First-principles data

| Crystal | Space group | System | experimental value | Method | Remark | Energy of formation [eV per atom] |
|---|---|---|---|---|---|---|
| In3PSbAs | Pmm2 | - | - | r2SCAN meta-GGA | - | -0.3 |
| Al2PbO4 | Ama2 | - | - | DFT (PBEsol) | - | -2.5 |
| InGaAs2 | R3m | - | - | r2SCAN meta-GGA | doubtful: it includes the strain energy of another functional's geometry | -0.4 |
| hexagonal GaTe | P63/mmc | - | GaTe (C2/m): formation enthalpy = -78.8 kJ/mol (298 K, calorimetry) | DFT-LDA | - | -0.3 |
| ordered Mg0.4Cd0.4Hg0.2Te | R3m | - | - | MACE-MPA-0 (machine-learned potential) | - | -0.6 |
| ReAgLiI6 | R3 | - | - | DFT-LDA | doubtful: it includes the strain energy of another functional's geometry | -0.6 |
| ordered Hf0.5Ti0.5Si | P21/m | - | - | DFT (PBEsol) | - | -0.9 |
| L12 Al3Ce | - | - | - | DFT (PBEsol) | - | -0.3 |
| ordered Hf0.5Zr0.5STe | Pm | freestanding sheet, layer count 1 | - | PBE+D3(BJ) | - | -1.1 |
| ordered W0.25Mo0.75N | P-3m1 | - | - | DFT-LDA | - | -0.8 |
| BiCdO2Cl | P21/m | - | - | PBE+D3(BJ) | - | -1.3 |
| ordered K2Se2.5S0.5 | Cm | - | - | PET-MAD-S 1.6 (machine-learned potential) | - | -1.0 |
| Ge2Sb2Se5 | P-3m1 | sheet, 1 layer | - | r2SCAN+rVV10 | - | -0.2 |
| CrSbS3 | P3m1 | - | - | rev-vdW-DF2 | - | -0.4 |
| D022 TaPd3 | I4/mmm | - | formation enthalpy = -0.3742 eV/atom (direct synthesis calorimetry at 1473 K) | DFT (PBE) | - | -0.5 |
| NbNBr | P3m1 | - | - | PBE+D3(BJ) | - | -0.6 |
| CdInGaSe4 | I-4 | - | - | PET-OMAD-S (machine-learned potential) | - | -0.6 |
| tetragonal perovskite PbBaO3 | - | - | - | DFT (PBEsol) | - | -1.8 |
| Zr2HO3 | Pn-3m | - | - | WC | doubtful: it includes the strain energy of another functional's geometry | -2.6 |
| Sn4PbSe5 | I4/mmm | - | - | DFT (PBE) | doubtful: it includes the strain energy of another functional's geometry | -0.4 |
| Al4C2Si | R-3m | - | - | DFT (PBE) | - | 0.0 |
| TaSiAs | P4/nmm | - | - | DFT (PBEsol) | - | -0.6 |
| ordered Hf0.2Zr0.4Ti0.4N | C2/m | - | - | SCAN | doubtful: it includes the strain energy of another functional's geometry | -1.9 |
| HfTi3 | P4/mmm | - | - | DFT (PBE) | - | 0.1 |